Simulation summary

## hcp Mg (P63/mmc)
PBE results
volume: 22.8 Å³ per atom
lab value: volume = 23.24 Å³/atom (diffraction)

## InN, at 3 GPa
r2SCAN results
volume: 15.3 Å³ per atom
lab value: InN (P63mc) at ambient pressure: volume = 15.39 Å³/atom (diffraction)

## galena (PbS) (Fm-3m), -1.5% biaxial strain in the (001) plane
r2SCAN results
volume: 26.0 Å³ per atom
lab value: unstrained PbS (Fm-3m): volume = 25.91 Å³/atom (150 K, diffraction)

## tetragonal BaNi2As2 (I4/mmm)
PET-OMat-S (machine-learned potential) results
volume: 20.3 Å³ per atom

## CuAl2 (P-3m1)
rSCAN results
volume: 14.3 Å³ per atom
lab value: CuAl2 (I4/mcm): volume = 14.96 Å³/atom (diffraction)

## ω-Zr
AM05 results
volume: 22.3 Å³ per atom
lab value: Zr (Im-3m): volume = 23.72 Å³/atom (diffraction)

## tetragonal SnP
PBEsol results
volume: 21.7 Å³ per atom

## L12 Pd3Pt
PET-OMAD-S (machine-learned potential) results
volume: 14.6 Å³ per atom

## AgInTe2 (I-42d)
PBE results
volume: 35.2 Å³ per atom
lab value: volume = 33.02 Å³/atom (diffraction)

## GeSiC2 (P-4m2)
PBEsol results
volume: 11.1 Å³ per atom

## TiRu3Al2 (P-3m1)
PW91 results
volume: 13.9 Å³ per atom

## alpha-GeTe
SCAN results
volume: 26.7 Å³ per atom
lab value: GeTe (Fm-3m): volume = 27.27 Å³/atom (diffraction)